DFT results

Ba2BrH3 [P-3m1], +4.5% shear strain between [11-20] and [1-100]
functional: r2SCAN+D4
computed smallest direct gap: 2.954 eV

MgS4Sn5Te2 [P3m1]
functional: HSE06
formation energy: -0.34 eV per atom

AuCu [Pmma]
functional: GGA-PBEsol
volume: 14.2 Å³ per atom
experimental value: AuCu (P4/mmm): volume = 14.39 Å³/atom (diffraction)

barium aluminum niobate [Fm-3m], -1.2% uniaxial strain along [111]
functional: r²SCAN
remark: without LO-TO splitting
highest zone-center phonon: 769 cm⁻¹

Hg2MgSe5Zn2 [I-4m2]
functional: PET-MAD-S 1.6 (machine-learned potential)
remark: without LO-TO splitting
highest zone-center phonon: 319 cm⁻¹

Cu3Au-type Ir3Ti, at 5 GPa
functional: HSE06
computed band gap: 0.00 eV

InNi9Sb2 [P-3m1]
functional: r²SCAN
volume: 12.5 Å³ per atom

AgAlIn4Se8 [P-42m]
functional: optPBE-vdW
lowest optical phonon at the zone centre (negative if imaginary): 33.25 cm⁻¹

lithium metahafnate [Cmmm]
functional: HSE06
volume: 10.6 Å³ per atom

H6IrKPb [F-43m]
functional: SevenNet-0 (machine-learned potential)
volume: 12.2 Å³ per atom

AlGaSnY [Pmmm]
functional: MACE-MPA-0 (machine-learned potential)
shear modulus (Hill average): 30.23 GPa
Young's modulus (Hill average): 78.31 GPa
Poisson's ratio (Hill average): 0.295
longitudinal speed of sound in a polycrystal: 4.240 km/s
transverse speed of sound in a polycrystal: 2.286 km/s
elastic Debye temperature: 271.8 K

GaRh2Zn [P4/mmm]
functional: GGA-PBEsol
remark: without LO-TO splitting
highest zone-center phonon: 237 cm⁻¹